HSE06 gives orthorhombic lanthanum oxide (La2O) (Cmc21, no. 36) a calculated Eg of 0.0 eV. HSE06 predicts that ZrAuGa (P-6m2) has a density of states within about 0.4 eV of the Fermi energy of 0.240 states/eV per atom. WC predicts that Ir5Al4Ge (P4/mmm) (+2% uniaxial strain along [110]) has a density of states within about 0.2 eV of the Fermi energy of 0.366 states/eV per atom. r²SCAN predicts that NiZnTe (F-43m) has a density of states within about 0.2 eV of the Fermi energy of 0.257 states/eV per atom, an average vF of 5.122 10⁵ m/s, a direction-averaged Drude plasma frequency of 3.203 eV and a mean ρ0 × λ over crystal directions of 24.91 10⁻¹⁶ Ω m². HSE06 predicts that trigonal HfTi2SiC4 (P3m1, no. 156) (-0.8% biaxial strain in the (0001) plane) has a calculated lowest direct bandgap of 1.570 eV. r²SCAN predicts that orthorhombic NbPt intermetallic (Pmma, no. 51) (+0.8% uniaxial strain along [001]) has a unit cell dimension a of 4.612 Å, a lattice constant b of 2.784 Å, a c lattice constant of 5.072 Å, a ρ of 14.68 g/cm³, an average nearest-neighbour interatomic distance of 2.784 Å and a shortest bond length from Pt to its first coordination sphere of 2.784 Å. SCAN gives tetragonal copper nickel silicide (CuNi2Si) (P4/mmm, no. 123) (remark: doubtful: it includes the strain energy of another functional's geometry) a formation energy from the elements of -0.3 eV atom⁻¹. r²SCAN predicts that D019 Ti3Ga (P63/mmc) has a mean atomic volume of 16 Å^3/atom. As measured, it has a volume of 16.54 Å³/atom (diffraction). r²SCAN predicts that trigonal lithium sodium mercury fluoride (LiNaHgF6) (P312, no. 149) has a mean atomic volume of 13 Å^3/atom. PBEsol predicts that GdScO2 (R-3m) (at 8 GPa) (remark: without LO-TO splitting) has a highest-frequency Γ mode without LO–TO splitting of 661 cm-1. SevenNet-l3i5+D3(BJ) (machine-learned potential) gives trigonal beryllium mercury zinc sulfide (Be3Hg2ZnS6) (P3m1, no. 156) a mean atomic volume of 18 Å^3/atom. PBEsol gives monoclinic tin cadmium sulfide (SnCdS2) (C2, no. 5) an electron effective mass m* of 0.29 m_0. PBEsol gives triclinic Ca3SnGe2Te6 (P1, no. 1) a bulk modulus B0 of 36 GPa. PBEsol gives orthorhombic copper manganese zirconium selenide (Cu2MnZrSe4) (Fmm2, no. 42) (remark: doubtful) an electron effective mass m* of 0.58 m_0. r²SCAN predicts that hexagonal calcium ruthenium boride (CaRu3B2) (P6/mmm, no. 191) (on the lattice of CaCo3B2) has an average nearest-neighbour interatomic distance of 2.144 Å and a mean Ru-site bond distance (CN = 4) of 2.025 Å. PBEsol gives Sr6ZrO8 (Fm-3m) a ν (Hill average) of 0.240, an aggregate compressional wave velocity VP of 5.961 km/s, a S-wave velocity of the polycrystalline material of 3.487 km/s and a θD from the mean sound velocity of 446.5 K. rVV10 predicts that trigonal chromium gallium sulfide (CrGa2S4) (P-3m1, no. 164) (-0.75% biaxial strain in the (0001) plane) has a density of states within about 0.2 eV of the Fermi energy of 0.581 states/eV per atom, a spin polarization near the Fermi level of 46.29 %, a maximum spin magnetic moment on a single atom of 3.079 μ_B, a strain energy per atom of 0.764 meV atom⁻¹ and a direction-averaged in-plane stress σip (positive for tension) of -0.740 GPa. r²SCAN gives tetragonal P2O2Se (I4/mmm, no. 139) (remark: without LO-TO splitting) a highest-frequency Γ mode without LO–TO splitting of 477 cm-1. PBEsol predicts that Zn7Se6Te (R3m) has a θD from the mean sound velocity of 265.0 K. HSE06+D3(BJ) predicts that triclinic Mo2O2Br7Cl (P1, no. 1) has a calculated Eg of 1.3 eV. HSE06 gives La6Cu2SiGeSe14 (P3) (-3.6% uniaxial strain along [1-100], other dimensions held) a calculated lowest direct bandgap of 2.374 eV, a strain energy per atom of 10.78 meV atom⁻¹ and a uniaxial normal stress (compression negative) of -3.867 GPa. r²SCAN gives orthorhombic palladium antimonide (PdSb2) (Pnnm, no. 58) (+1.2% uniaxial strain along [010]) a largest Sb–ligand distance in the first coordination shell of 2.877 Å and an average transverse strain of -0.344 %. PET-OMat-S (machine-learned potential) predicts that monoclinic magnesium vanadium oxide (MgV2O6) (C2/m, no. 12) has a mean atomic volume of 14 Å^3/atom. In experiments on it, the volume is 11.28 Å³/atom (diffraction). HSE06 gives orthorhombic scandium aluminum germanide (ScAlGe) (Cmcm, no. 63) a density of states within about 0.2 eV of the Fermi energy of 0.245 states/eV per atom. MGGAC gives rhombohedral beryllium cadmium zinc telluride (BeCdZn2Te4) (R3m, no. 160) a calculated lowest direct bandgap of 2.457 eV. PBEsol gives cubic magnesium cadmium telluride (MgCd3Te4) (P-43m, no. 215) a mean atomic volume of 34 Å^3/atom. PBEsol gives LiScPb2O6 (R3) (+1.6% uniaxial strain along [11-20], other dimensions held) (remark: without LO-TO splitting) a highest-frequency Γ mode without LO–TO splitting of 558 cm-1. MS-PBEl gives rhombohedral Ca2TlIO6 (R3, no. 146) (remark: doubtful) an electron effective mass m* of 1.39 m_0. HSE06 gives MgZr3N (Pmmm) (at 4 GPa) a calculated Eg of 0.0 eV. PBEsol predicts that rhombohedral vanadium chromium oxide (VCrO2) (R-3m, no. 166) (on the lattice of VMoO2) (remark: without LO-TO splitting) has a highest-frequency Γ mode without LO–TO splitting of 602 cm-1. HSE06 gives defect chalcopyrite CoGa2S4 a mean atomic volume of 21 Å^3/atom. revTPSS gives ZrPb3O8 (C222) an electron effective mass m* of 0.26 m_0.